| Crystal | Space group | System | Theory | Remark | V/N [Å^3/atom] | expt. |
|---|---|---|---|---|---|---|
| CuGaAsCl | Cc, monoclinic | -0.75% [010] uniaxial strain | DFT-PBE | - | 24.2 | - |
| zinc-blende ZnSe | F-43m, cubic | (111)-plane biaxial strain: +2% | Stillinger-Weber (force field) | - | 23.3 | unstrained ZnSe (F-43m): volume 22.55 Å³/atom (diffraction) |
| B1 TaC | - | +1% [111] uniaxial strain | rev-vdW-DF2 | - | 11.2 | unstrained TaC (Fm-3m): volume 11.04 Å³/atom (diffraction) |
| low quartz (SiO2) | - | - | DFT (LDA) | - | 11.4 | volume 12.56 Å³/atom (diffraction) |
| H2InFeO4 | Pm, monoclinic | - | MACE-MPA-0 (machine-learned potential) | not the ground state | 9.6 | - |
| Mg2CdZnO4 | C2, monoclinic | - | MACE-MPA-0 (machine-learned potential) | - | 10.8 | - |
| rhombohedral BN | - | - | DFT (LDA) | - | 8.4 | BN (F-43m): volume 5.91 Å³/atom (diffraction) |
| V2NbMoO8 | Cmmm, orthorhombic | (100)-plane biaxial strain: +2% | PET-OMat-S (machine-learned potential) | doubtful: it relaxed to a cell whose proportions differ from the given one's by over 8% | 11.8 | - |
| HfPtS4 | P2/m | - | PBE+D3(BJ) | - | 19.7 | - |
| marcasite-type RuP2 | Pnnm | - | DFT (r2SCAN) | - | 14.6 | volume 14.42 Å³/atom (diffraction) |
| BaCo2B2O6 | I4/mcm, tetragonal | - | PBE+U | - | 14.4 | - |
| RuCo2NiSi8 | C2/m, monoclinic | under an applied pressure of 3 GPa | DFT-PBE | - | 13.3 | - |